{"compound": "F6 Mn2 Sr1(010) surface", "space_group": "No. 12", "system": "thickness t = 8.1 Å", "method": "r2SCAN meta-GGA", "remark": "not the ground state", "surface energy per unit area [J m⁻²]": 0.5}
{"compound": "I2 Se1 Sr2", "space_group": "No. 12", "method": "PET-OMAD-S+D3(BJ) (machine-learned potential)", "bulk modulus B [GPa]": 25}
{"compound": "Ti2GaC MAX phase(10-10) surface", "system": "thickness t = 13.2 Å", "method": "r2SCAN+rVV10+SOC", "average DOS within approximately ±0.2 eV of the Fermi level [states/eV per atom]": 0.496}
{"compound": "Ge2 Sc2 Te5", "space_group": "No. 8", "method": "r2SCAN meta-GGA", "formation energy per atom [eV atom⁻¹]": -0.8}
{"compound": "Pt2 Se3 Te1", "space_group": "No. 10", "system": "2D sheet, layer count 1", "method": "r2SCAN+rVV10", "E_vac − E_VBM [eV]": 5.5}
{"compound": "MoNi2Al", "space_group": "P4/mmm", "system": "(110) surface, 3.8 Å film", "method": "r2SCAN+rVV10", "work function [eV]": 4.5}
{"compound": "CuSO4 (cupric sulfate)", "space_group": "No. 112", "system": "(101) surface plane, thickness t = 7.9 Å", "method": "HSE06 hybrid DFT", "E_vac − E_VBM [eV]": 9.1}
{"compound": "Y5Au4Al", "space_group": "P4/mmm", "method": "DFT-LDA", "average DOS within approximately ±0.2 eV of the Fermi level [states/eV per atom]": 0.582}
{"compound": "Bi2 La1 Y1", "space_group": "No. 166", "system": "phosphorus on the bismuth site, 1 out of 14", "method": "HSE06 hybrid DFT", "average DOS within approximately ±0.4 eV of the Fermi level [states/eV per atom]": 0.114}
{"compound": "SiC", "space_group": "Amm2", "expt.": "SiC (R3m): volume = 10.33 Å³/atom (diffraction)", "method": "MACE-MPA-0 (machine-learned potential)", "volume per atom [Å^3/atom]": 11}
{"compound": "NbS (niobium(II) sulfide)", "space_group": "No. 156", "system": "copper on the niobium site, 1 out of 18", "method": "GFN1-xTB (tight binding)", "average DOS within approximately ±0.4 eV of the Fermi level [states/eV per atom]": 1.449}
{"compound": "Ag3 Au2 La3(10-10) surface", "space_group": "No. 189", "system": "thickness t = 12.9 Å", "method": "HSE06 hybrid DFT", "computed energy band gap [eV]": 0.0}
{"compound": "CuGa4AlO8", "space_group": "F-43m", "system": "neutral Al-on-Ga antisite, 28-atom cell", "method": "HSEsol", "average DOS within approximately ±0.4 eV of the Fermi level [states/eV per atom]": 0.021}
{"compound": "NbCo4Au", "space_group": "F-43m", "system": "neutral Au-on-Nb antisite, 24-atom cell, from the pure elements", "method": "SevenNet-l3i5 (machine-learned potential)", "formation enthalpy [eV]": 2.7}
{"compound": "ZrAg5", "space_group": "P4/mmm", "method": "DFT (PBEsol)", "formation energy per atom [eV atom⁻¹]": 0.0}
{"compound": "GaAl4PAs4", "space_group": "Cm", "system": "(010) surface, 4.0 Å film", "method": "r2SCAN meta-GGA", "surface energy per unit area [J m⁻²]": 0.7}
{"compound": "Au6 Si1 Sr1(10-10) surface", "space_group": "No. 166", "system": "thickness t = 9.7 Å", "method": "BEEF-vdW", "remark": "doubtful: it includes the strain energy of another functional's geometry", "surface energy per unit area [J m⁻²]": 0.5}
{"compound": "Al3 As5 B1 Ga1(11-20) surface", "space_group": "No. 160", "system": "thickness t = 5.8 Å", "method": "HSE06 hybrid DFT", "computed minimum vertical band gap [eV]": 0.457}
{"compound": "In2PAs", "space_group": "P4/mmm", "method": "DFT (PBEsol)", "volume per atom [Å^3/atom]": 21}
{"compound": "Mg3 Mo1 N3", "space_group": "No. 63", "method": "DFT (PBEsol)", "average DOS within approximately ±0.4 eV of the Fermi level [states/eV per atom]": 0.154}
{"compound": "C6 Ti5 Zr1", "space_group": "No. 12", "system": "phosphorus on the carbon site (site 1 of 2), 1 out of 18", "method": "rev-vdW-DF2", "remark": "doubtful: it includes the strain energy of another functional's geometry", "ΔE_sub [eV]": 0.7}
{"compound": "Ba1 In9 Rh2", "space_group": "No. 191", "system": "silver on the rhodium site, 1 out of 4", "method": "MACE-MPA-0 (machine-learned potential)", "ΔE_sub [eV]": 1.5}
{"compound": "At1 F1 Ra1", "space_group": "No. 129", "method": "r2SCAN meta-GGA", "volume per atom [Å^3/atom]": 33}
{"compound": "Pt5Cu2Ga", "space_group": "Pbam", "method": "HISS", "average DOS within approximately ±0.4 eV of the Fermi level [states/eV per atom]": 0.384}
{"compound": "ZrIrCu", "space_group": "Cmcm", "system": "(100) surface, 6.3 Å film", "method": "MACE-MPA-0 (machine-learned potential)", "surface energy per unit area [J m⁻²]": 1.8}
{"compound": "chalcopyrite silver thioaluminate", "system": "tin on the silver site, 1 out of 8", "expt.": "AgAlS2 (I-42d): band gap = 3.19 eV (the energy of the direct band-edge exciton, at 300 K, by thermoreflectance spectroscopy, on a single crystal)", "method": "HSE06 hybrid DFT", "remark": "doubtful", "computed max. energy gap near E_F [eV]": 1.583, "total spin moment per cell [μB]": 0.250, "maximum site-projected spin moment [μB]": 0.074}
{"compound": "NaRhSe2", "space_group": "R-3m", "system": "Cr substituting for Rh, 1 in 7", "method": "evGW0@r2SCAN", "computed max. energy gap near E_F [eV]": 1.636, "computed ε(lowest unoccupied) − ε(highest occupied) [eV]": 1.636}
{"compound": "V12MnAl3", "space_group": "Pmmm", "system": "neutral Al vacancy (site 2 of 2), 32-atom cell", "method": "r2SCAN meta-GGA", "average nearest-neighbor outward relaxation at the defect site [Å]": -0.043, "largest atomic shift in the host crystal [Å]": 0.252}
{"compound": "CuBC4N4 (copper(I) tetracyanoborate)", "space_group": "No. 215", "system": "zinc on the carbon site, 1 out of 16", "method": "r2SCAN+rVV10", "total spin moment per cell [μB]": 2, "maximum site-projected spin moment [μB]": 1.084}
{"compound": "Mo1 N1 Ta1", "space_group": "No. 129", "system": "indium on the molybdenum site, 1 out of 8", "method": "DFT (PBEsol)", "ΔE_sub [eV]": 2.6}
{"compound": "BiAsSe3", "space_group": "R3m", "method": "r2SCAN+rVV10", "m_e* [m0]": 0.21}
{"compound": "Ag2 Ca1 S2(10-11) surface", "space_group": "No. 164", "system": "thickness t = 9.5 Å", "method": "N12-SX", "computed energy band gap [eV]": 2.1}